Computed values

HfS2O8 (Pnma); HSE06; computed minimum direct band gap 6.23 eV
Au2S (Pn-3m); r²SCAN; computed minimum direct band gap 2.43 eV
Hg2TeO4 (C2/c); HSE06; computed minimum direct band gap 2.74 eV
langasite-type NbAl3Sr3Si2O14; HSE06; computed minimum direct band gap 5.76 eV; computed band gap including spin-orbit coupling 5.72 eV; crystallographic density Dx 4.05 g/cm³; ΔE vs. competing phases -4 meV/atom
alpha-CsSb (P2_12_12_1); HSE06; computed minimum direct band gap 1.09 eV; vs measured: band gap = 0.8 eV
GeTeO5 (P2_1); HSE06; computed minimum direct band gap 3.58 eV; computed band gap including spin-orbit coupling 3.58 eV
ZrCuSiAs-type ZnLaAsO; HSE06; computed minimum direct band gap 1.32 eV; computed band gap including spin-orbit coupling 1.20 eV; vs measured: band gap = 1.5 eV (tetragonal ZrCuSiAs-type, quoted from earlier work)
Sc3MoN4 (P-1); HSE06; computed minimum direct band gap 0.53 eV; computed band gap including spin-orbit coupling 0.27 eV
Th2Cs2S5 (Cmce); HSE06; computed minimum direct band gap 1.98 eV
olivine Mg2SiO4; r²SCAN0; computed minimum direct band gap 8.07 eV; crystallographic density Dx 3.29 g/cm³; ΔE vs. competing phases -26 meV/atom; vs measured: band gap = 8.7 eV (forsterite, 300 K, normal-incidence specular reflectance), density = 3.217 g/cm³ (olivine)
SnMgCu2Te4 (I-42m); HSE06; computed minimum direct band gap 0.91 eV
MnBi2Se4 (C2/m); HSE06; computed minimum direct band gap 1.74 eV; computed band gap including spin-orbit coupling 1.01 eV
InKSe2 (I-42d); HSE06+D3; computed minimum direct band gap 2.26 eV; crystallographic density Dx 4.27 g/cm³; ΔE vs. competing phases 71 meV/atom; vs measured: InKSe2 (C2/c): band gap = 2.71 eV (film, UV/visible spectroscopy)
Y2Se3 (Fddd); HSE06; computed minimum direct band gap 2.11 eV
Pb2O3 (P21/c); HSE06; computed minimum direct band gap 2.17 eV; computed band gap including spin-orbit coupling 1.97 eV
arsenopyrite-type IrN2; HSE06; computed minimum direct band gap 1.75 eV
wurtz-kesterite SnZnLi2S4; HSE06; computed minimum direct band gap 3.37 eV; vs measured: band gap = 2.87 eV (powder, diffuse reflectance)
MnNiLiO4 (Imma); HSE06; computed minimum direct band gap 2.41 eV
Sr3BO3As (P6_3/mmc); HSE06; computed minimum direct band gap 3.03 eV
VPaO5 (Pbcm); HSE06; computed minimum direct band gap 3.15 eV
ScBi3O6 (R-3); HSE06; computed minimum direct band gap 3.57 eV
Cd3Br2 (Fddd); HSE06; computed minimum direct band gap 1.43 eV
NbCoLaCaO6 (Pc); HSE06; computed minimum direct band gap 3.90 eV
Ge4Se3S (P-1); HSE06; computed minimum direct band gap 1.47 eV
InMnSiO5 (Pnnm); r²SCAN+U; computed minimum direct band gap 2.32 eV
CaMg3(CO3)4 (R32); HSE06; computed minimum direct band gap 7.04 eV
Sn2Ca3O7 (Cmc2_1); HSE06; computed minimum direct band gap 4.48 eV
FeBaTeO6 (C2); HSE06; computed minimum direct band gap 2.16 eV
orthorhombic V2Co3O8; r²SCAN; computed minimum direct band gap 1.10 eV
Mo2RuSe4 (P1); HSE06; computed minimum direct band gap 0.89 eV; vs measured: Mo2RuSe4 (Chevrel phase, R-3): band gap = 1.3 eV
MgBaO2 (P3_121); HSE06; computed minimum direct band gap 4.82 eV
Ga4CaO7 (C2/c); HSE06; computed minimum direct band gap 4.48 eV